{"compound": "ordered CdS0.5Se0.5", "space_group": "#115", "system": "(110) biaxial strain, ε = +1.5%", "method": "PET-OMAD-S (machine-learned potential)", "energy relative to the unstrained cell [meV/atom]": 1.447, "mean in-plane stress, positive in tension [GPa]": 0.598}
{"compound": "Ti2N (titanium nitride)", "space_group": "#166", "system": "at the lattice parameters of Mo2N", "method": "PBEsol+DMFT", "largest lasting moment of a d shell in the paramagnet [μB]": 0.153, "largest instantaneous moment of a d shell [μB]": 1.554, "mass enhancement of the quasiparticles": 1.212}
{"compound": "intermetallic IrAgCuAl", "space_group": "#216", "method": "DFT-PBEsol", "density of states within about 0.2 eV of the Fermi level [states/eV per atom]": 0.355, "mean Fermi velocity [10⁵ m/s]": 7.439, "shear modulus (Hill average) [GPa]": 34.06, "Young's modulus (Hill average) [GPa]": 96.33, "elastic constant C11 [GPa]": 189.1, "elastic constant C12 [GPa]": 186.2}
{"compound": "NaMg2InSeS3", "space_group": "#8", "method": "PET-OMAD-S (machine-learned potential)", "bulk modulus [GPa]": 44}
{"compound": "YTiB4 (yttrium titanium boride)", "space_group": "#191", "system": "at the lattice parameters of YZrB4", "method": "DFT-PBEsol", "resistivity from phonons at 300 K (in the basal plane) [μΩ cm]": 9.158, "resistivity from phonons at 300 K (along c) [μΩ cm]": 14.07, "electron-phonon coupling constant λ": 0.280, "electrons' mean free path at 300 K [nm]": 12.39}
{"compound": "ordered Hg0.4Zn0.6S", "space_group": "#160", "system": "-1% uniaxial strain parallel to [11-20]", "method": "DFT-HSE06", "remark": "without LO-TO splitting", "highest zone-center phonon [cm⁻¹]": 336}
{"compound": "intermetallic CaFe2Al3", "space_group": "#123", "system": "applied [110]–[001] shear of +2.25%", "method": "DFT-r2SCAN", "magnetic moment [μB per atom]": 0.76}
{"compound": "AlN", "space_group": "F-43m", "system": "-1.5% uniaxial strain along [111], other dimensions held", "experiment": "AlN (F-43m): smallest direct gap 5.93 eV (film, spectroscopic ellipsometry)", "method": "DFT-HSE06", "computed smallest direct gap [eV]": 5.624}
{"compound": "Y3FeSb (yttrium iron antimonide)", "space_group": "#221", "method": "DFT-r2SCAN", "volume [Å³ per atom]": 26.2}
{"compound": "LiSrAs (lithium strontium arsenide)", "space_group": "#194", "method": "DFT-PBEsol", "formation energy [eV per atom]": -1.04}
{"compound": "SrZnInSi2 (strontium zinc indium silicide)", "space_group": "#44", "method": "DFT-HSE06", "computed band gap [eV]": 0.00}
{"compound": "intermetallic ScFeGa5", "space_group": "#123", "method": "DFT-r2SCAN", "lowest optical phonon at the zone centre (negative if imaginary) [cm⁻¹]": 96.22}
{"compound": "InGaAlN3 (indium gallium aluminum nitride)", "space_group": "#25", "method": "PET-OMat-S (machine-learned potential)", "elastic Debye temperature [K]": 567.3}
{"compound": "TiPtS3Se", "space_group": "#156", "method": "rVV10", "density of states within about 0.2 eV of the Fermi level [states/eV per atom]": 0.284, "shear modulus (Hill average) [GPa]": 26.12, "Young's modulus (Hill average) [GPa]": 65.64, "elastic constant C11 [GPa]": 137.0, "elastic constant C12 [GPa]": 40.21, "elastic constant C13 [GPa]": 22.01}
{"compound": "Sr2CdO3 (strontium cadmium oxide)", "space_group": "#139", "system": "pressure: 8 GPa", "method": "DFT-r2SCAN", "lowest optical phonon at the zone centre (negative if imaginary) [cm⁻¹]": 91.97, "mean electronic relative permittivity": 4.208, "long-wavelength refractive index (mean over directions)": 2.051, "birefringence (extraordinary less ordinary index)": 0.004}
{"compound": "intermetallic Sc6Co3In2Ga", "space_group": "#65", "method": "DFT-PBEsol", "density [g/cm³]": 5.851, "mean distance to the nearest neighbour [Å]": 2.757, "lattice constant a [Å]": 4.476, "lattice constant b [Å]": 13.43, "lattice constant c [Å]": 7.045, "mean distance from In to its 12 nearest neighbours [Å]": 3.074}
{"compound": "LaCo2GeP", "space_group": "#107", "method": "MACE-MPA-0 (machine-learned potential)", "volume [Å³ per atom]": 16.1}
{"compound": "SrHfSi2O7", "space_group": "#63", "method": "DFT-r2SCAN", "density [g/cm³]": 5.065, "mean distance to the nearest neighbour [Å]": 1.731, "lattice constant a [Å]": 5.476, "lattice constant b [Å]": 14.44, "lattice constant c [Å]": 7.202, "mean distance from the Hf site to its first shell of neighbours [Å]": 1.838}
{"compound": "NaBO2", "space_group": "Cmc21", "system": "-3% uniaxial strain along [010]", "experiment": "unstrained NaBO2 (R-3c): volume 11.08 Å³/atom (diffraction)", "method": "DFT-PBEsol", "volume [Å³ per atom]": 13.3}
{"compound": "Y2BiTe (yttrium bismuth telluride)", "space_group": "#166", "method": "MS-PBEl", "density of states within about 0.2 eV of the Fermi level [states/eV per atom]": 0.407, "mean Fermi velocity [10⁵ m/s]": 6.624}
{"compound": "MgGeN2", "space_group": "#166", "system": "+0.5% uniaxial strain parallel to [11-20]", "experiment": "unstrained MgGeN2 (Pna21): density 4.41 g/cm³ (X-ray density, X-ray powder diffraction)", "method": "DFT-PBEsol", "lattice constant a [Å]": 2.965, "lattice constant c [Å]": 14.90, "density [g/cm³]": 5.470, "mean distance to the nearest neighbour [Å]": 2.073, "shortest distance from Ge to its first shell of neighbours [Å]": 2.034, "longest distance from Ge to its first shell of neighbours [Å]": 2.046}
{"compound": "layered LiNbO2", "system": "(11-20) biaxial strain, ε = +0.8%", "method": "PET-OMat-S (machine-learned potential)", "energy relative to the unstrained cell [meV/atom]": 1.089, "mean in-plane stress, positive in tension [GPa]": 2.161}
{"compound": "Rb2NaAgTiSe4", "space_group": "C222", "method": "DFT (LDA)", "volume [Å³ per atom]": 28.5}
{"compound": "tetragonal YNbO4", "space_group": "I41/a", "method": "HSE06+BSE", "binding energy of the lowest direct exciton [eV]": 0.951, "energy of the lowest bright exciton [eV]": 4.891, "refractive index at 589 nm with excitons": 2.203}
{"compound": "Ru5PdSi4 (ruthenium palladium silicide)", "space_group": "#123", "system": "at the lattice parameters of Ru5GeSi4", "method": "WC", "density of states within about 0.2 eV of the Fermi level [states/eV per atom]": 0.685}
{"compound": "CsRbLa2O4", "space_group": "P-6m2", "method": "HSE06+BSE", "refractive index at 589 nm with excitons": 2.057}
{"compound": "intermetallic YNi2Ga", "space_group": "#166", "method": "BLYP", "density of states within about 0.2 eV of the Fermi level [states/eV per atom]": 0.615, "mean Fermi velocity [10⁵ m/s]": 4.908}
{"compound": "Sr2YAgSe4", "space_group": "P2/m", "method": "GW (G₀W₀@HSE06)", "computed band gap [eV]": 2.14}
{"compound": "intermetallic Ti2TaIr", "space_group": "#131", "method": "DFT-r2SCAN", "phonon-limited resistivity at 300 K [μΩ cm]": 77.4}
{"compound": "intermetallic PtPd2", "space_group": "#139", "method": "DFT (LDA)", "computed band gap [eV]": 0.00}
{"compound": "Ga6AsP3Sb2", "space_group": "#1", "method": "DFT-PBEsol", "hole mass (harmonic mean over directions) [m_e]": 0.105, "shear modulus (Hill average) [GPa]": 42.50, "Young's modulus (Hill average) [GPa]": 105.8, "Poisson's ratio (Hill average)": 0.244, "Vickers hardness (empirical estimate) [GPa]": 6.418}
{"compound": "CaZnCl4 (calcium zinc chloride)", "space_group": "#88", "method": "r2SCAN+D3(BJ)-ATM", "volume [Å³ per atom]": 23.0}